DFT results

According to LDA, tetragonal HfO₂ (ε_[100] = +3%, uniaxial) has a strain energy per atom of 7.550 meV per atom and a tension-positive uniaxial stress of 7.819 GPa.

According to PBE, Ta₄O₅S₅ in P1̄ has a DOS within ~0.4 eV of EF of 0.177 states/eV per atom.

According to LDA, B20 CoGe in P2₁3 (P = 10 GPa) (remark: without LO-TO splitting) has a highest phonon wavenumber at q = 0 (without LO–TO splitting) of 323 1/cm.

According to WC, Ca3Hf3Pb2C2 in P-4m2 (remark: doubtful: it includes the strain energy of another functional's geometry) has a formation enthalpy of -0.3 eV/atom.

According to HSE06, In₄GaAs₂Bi₃ in I4̄m2 has a calculated bandgap of 0.0 eV.

Measurements on Sc2O3 (Ia-3) at ambient pressure find a volume of 11.96 Å³/atom (diffraction). At the PET-MAD-S 1.6 (machine-learned potential) level, Sc₂O₃ in R3m (P = 4 GPa) shows a V/N of 12 Å^3/atom.

According to PBEsol, MgCdZrGeO6 in R3 has a directionally averaged hole effective mass (harmonic mean) of 1.995 m₀.

At the r²SCAN level, Sr₃Co₂O₅Br₂ in I4/mmm shows a DOS within ~0.4 eV of EF of 0.460 states/eV per atom, a spin polarisation in the vicinity of the Fermi level of -63.19 % and a max. atomic spin moment ms of 2.680 μ_B.

At the PBEsol level, a 2D slab of VAsCl (cell parameters taken from VAsBr) shows a DOS within ~0.2 eV of EF of 1.051 states/eV per atom, a spin polarisation in the vicinity of the Fermi level of 99.32 % and a max. atomic spin moment ms of 0.969 μ_B.

At the r²SCAN level, TiPtSiGe in Pmc2₁ shows a maximum distance from Pt to its first-shell neighbors of 2.629 Å.

At the rev-vdW-DF2 level, Pb₅SeTe₄ in I4/mmm shows a formation enthalpy of -0.5 eV/atom.

At the LDA level, Sn₃Si₃C₂Ge₄ in Pmm2 ((100) in-plane biaxial strain of +2%) shows a calculated bandgap of 0.0 eV.